First-principles data

formula; space group; system; theory; remark; highest-frequency Γ mode without LO–TO splitting [cm^-1]; measured
Fe2CoNi; Fm-3m; -; SevenNet-l3i5 (machine-learned potential); without LO-TO splitting; 253; -
zinc-blende InAs; F-43m; -0.75% uniaxial strain along [111]; DFT (PBE); without LO-TO splitting; 203; unstrained InAs (F-43m): highest zone-centre phonon 221.8 cm⁻¹ (polycrystal, 295 K, micro-Raman)
AgCu2Ga; F-43m; using the AgCu2Al cell parameters; MACE-MPA-0 (machine-learned potential); without LO-TO splitting; 182; -
K2HF; P4/mmm; +1% biaxial strain in the (110) plane; r2SCAN meta-GGA; without LO-TO splitting; 652; -
Li5NCl2; R-3m; +1.5% uniaxial strain along [1-100], other dimensions held; DFT (PBEsol); without LO-TO splitting; 653; -
MoAg; P21/m; -; EAM (force field); "doubtful; without LO-TO splitting"; 190; -
Cr3GaP; P-421m; -; PET-OMat-S (machine-learned potential); without LO-TO splitting; 470; -
ScLuAl2O6; Pmma; -; SevenNet-0 (machine-learned potential); without LO-TO splitting; 764; -
zincblende HgO; -; -; MACE-MPA-0 (machine-learned potential); without LO-TO splitting; 166; -
Cu4GaNbO8; I-4m2; -; PET-OMat-S (machine-learned potential); without LO-TO splitting; 792; -
periclase (MgO); -; biaxially strained by +2.4% in the (001) plane, cell otherwise fixed; DFT (PBE); without LO-TO splitting; 380; unstrained MgO (rocksalt, Fm-3m): highest zone-centre phonon 396 cm⁻¹ (single crystal, 300 K, infrared spectroscopic ellipsometry)
Rb2Ca2AsSb; P4mm; -; MACE-MPA-0 (machine-learned potential); without LO-TO splitting; 189; -